{"compound": "niobium arsenide (NbAs)", "space_group": "I41md, tetragonal", "system": "lattice parameters set to NbP values", "method": "MACE-MPA-0+D3(BJ) (machine-learned potential)", "shear modulus (Hill average) [GPa]": 135.2, "Young's modulus (Hill average) [GPa]": 358.9, "elastic constant C11 [GPa]": 548.4, "elastic constant C12 [GPa]": 313.2, "elastic constant C13 [GPa]": 267.7, "elastic constant C33 [GPa]": 389.2}
{"compound": "Cd2PbSeTe2", "space_group": "Cm, monoclinic", "method": "PBEsol", "mean electron effective mass [m_e]": 0.31}
{"compound": "ZnCd2MgO4", "space_group": "R3m, rhombohedral", "method": "PBEsol", "volume [Å³/atom]": 14}
{"compound": "ScInAl2N4", "space_group": "I-4", "system": "-1.2% uniaxial strain along [001]", "method": "PBEsol", "static dielectric constant": 11}
{"compound": "Si2CO6", "space_group": "C222, orthorhombic", "method": "PBE", "remark": "doubtful", "hole mass (harmonic mean over directions) [m_e]": 2.437}
{"compound": "CoWP", "space_group": "Pnma", "system": "-0.5% biaxial strain in the (001) plane", "method": "PBE", "lattice constant a [Å]": 5.757, "lattice constant b [Å]": 3.734, "lattice constant c [Å]": 6.776, "density [g/cm³]": 12.48, "mean distance to the nearest neighbour [Å]": 2.248, "shortest distance from P to its first shell of neighbours [Å]": 2.178}
{"compound": "Pb3CuZr5", "space_group": "P63/mcm, hexagonal", "system": "pressure: 0.5 GPa", "method": "r2SCAN+SOC", "density of states within about 0.4 eV of the Fermi level [states/eV per atom]": 0.732}
{"compound": "CoFeB2", "space_group": "Pmn21, orthorhombic", "system": "under biaxial strain of -0.5% in the (010) plane", "method": "PBE", "density of states within about 0.2 eV of the Fermi level [states/eV per atom]": 0.591, "spin polarisation near the Fermi level [%]": -65.67, "largest spin moment on one atom [μB]": 1.262, "energy relative to the unstrained cell [meV/atom]": 0.472, "mean in-plane stress, positive in tension [GPa]": -2.124}
{"compound": "6H-silicon carbide", "method": "PBE", "density [g/cm³]": 3.156, "mean distance to the nearest neighbour [Å]": 1.898, "lattice constant a [Å]": 3.100, "lattice constant c [Å]": 15.21, "shortest distance from Si to another atom [Å]": 1.897, "observed": "density = 3.21 g/cm³ (6H), a = 3.073, c = 15.118 Å (hexagonal)"}
{"compound": "LaCuTi2O6", "space_group": "P4/mmm", "method": "revPBE", "remark": "doubtful", "mean electron effective mass [m_e]": 0.64}
{"compound": "TiHfSi4", "space_group": "F222, orthorhombic", "method": "PET-OMat-S (machine-learned potential)", "remark": "without LO-TO splitting", "highest zone-center phonon frequency [cm-1]": 385}
{"compound": "SnCuO2", "space_group": "P4mm, tetragonal", "system": "-3% uniaxial strain parallel to [100]", "method": "PBE+D3(BJ)", "density of states within about 0.2 eV of the Fermi level [states/eV per atom]": 0.408, "mean Fermi velocity [10⁵ m/s]": 3.513, "uniaxial stress, positive in tension [GPa]": -4.057}
{"compound": "GaIn3Te4", "space_group": "I422, tetragonal", "system": "-1.6% uniaxial strain parallel to [001]", "method": "optB88-vdW", "energy relative to the unstrained cell [meV/atom]": 1.305, "uniaxial stress, positive in tension [GPa]": -0.789}
{"compound": "cadmium germanium nitride (CdGeN2)", "space_group": "R3m, rhombohedral", "method": "PET-MAD-S 1.6 (machine-learned potential)", "elastic constant C44 [GPa]": 44.59, "Poisson's ratio (Hill average)": 0.322, "longitudinal speed of sound in a polycrystal [km/s]": 5.487, "transverse speed of sound in a polycrystal [km/s]": 2.813, "elastic Debye temperature [K]": 393.2}
{"compound": "Hg2AgN", "space_group": "P4/mmm, tetragonal", "method": "PBEsol", "bulk modulus [GPa]": 42}
{"compound": "hexagonal tantalum diboride", "method": "MS2", "computed band gap [eV]": 0.0, "observed": "band gap = 0 eV (metallic, no gap)"}
{"compound": "Ge5Sn3", "space_group": "P3m1, trigonal", "system": "-1.2% uniaxial strain parallel to [0001]", "method": "PBE", "lattice constant a [Å]": 4.319, "lattice constant c [Å]": 13.95, "density [g/cm³]": 5.301, "mean distance to the nearest neighbour [Å]": 2.574, "shortest distance from Sn to its first shell of neighbours [Å]": 2.651, "longest distance from Sn to its first shell of neighbours [Å]": 2.858}
{"compound": "In4P3As", "space_group": "Cm, monoclinic", "method": "RPBE", "volume [Å³/atom]": 28}
{"compound": "InTl2I3", "space_group": "Cmmm, orthorhombic", "system": "pressure: 1.5 GPa", "method": "LDA", "remark": "doubtful: the gap is so narrow that the bands may be inverted", "hole mass (harmonic mean over directions) [m_e]": 0.224}
{"compound": "SbBN2", "space_group": "Cmm2", "method": "optB88-vdW", "formation energy [eV/atom]": 0.4}
{"compound": "AlY2BN4", "space_group": "Cm, monoclinic", "method": "MACE-MPA-0 (machine-learned potential)", "volume [Å³/atom]": 13}
{"compound": "germanium dioxide (GeO2)", "space_group": "P6322, hexagonal", "method": "PET-OMat-S (machine-learned potential)", "volume [Å³/atom]": 18, "observed": "GeO2 (P42/mnm): volume = 9.26 Å³/atom (diffraction)"}
{"compound": "PbTiO3", "space_group": "Amm2", "method": "PBEsol", "volume [Å³/atom]": 12, "observed": "PbTiO3 (P4mm): volume = 12.66 Å³/atom (90 K, diffraction)"}
{"compound": "SnSi4C5", "space_group": "R3m, rhombohedral", "system": "under biaxial strain of -1.5% in the (0001) plane", "method": "PET-OMAD-S+D3(BJ) (machine-learned potential)", "energy relative to the unstrained cell [meV/atom]": 8.144, "mean in-plane stress, positive in tension [GPa]": -8.004}